Simulation summary

Au2CuGaZn2 (P-3m1) | r2SCAN | net magnetic moment μ: 0.00 Bohr magnetons per atom
CsSr2GdSn12O16 (P3) | r2SCAN (remark: the magnetic order is undecided) | largest site-resolved magnetic moment: 6.87 μ_B | saturation magnetic polarisation Js: 0.13 T | lowest energy among non-FM spin configurations, referenced to FM: 0.0 meV per magnetic atom
Al24SnGe4TcO48 (C2), element: Tc | r2SCAN | electric field gradient Vzz at the Tc site: -9.14 10²¹ V/m² | technetium quadrupole asymmetry parameter: 0.15 | quadrupole coupling of ⁹⁹Tc: 28.52 MHz | frequency of ⁹⁹Tc's highest NQR line: 4.74 MHz
AuCa (Cmcm) | r2SCAN | elastic shear modulus: 20 GPa | tensile modulus: 54 GPa
(4 0 1) Cu2NiSi surface (Cmce), non-spin-polarized | r2SCAN | surface energy γ: 1.58 J/m²
Au2BaS4Sn (C2221) | an optimally tuned hybrid (PBE-based) | tuned short-range Fock exchange fraction α: 27.4 % | quadratic spread of the Wannier function used to tune the functional: 2.53 Å²
SeTa2 (P4/nmm) | r2SCAN+rVV10 | atomic volume: 18.9 Å^3/atom [experiment: volume 18.67 Å³/atom (diffraction)]
K2LiGdH6 (Fm-3m) | r2SCAN+rVV10 | formation energy per atom: -0.33 eV/atom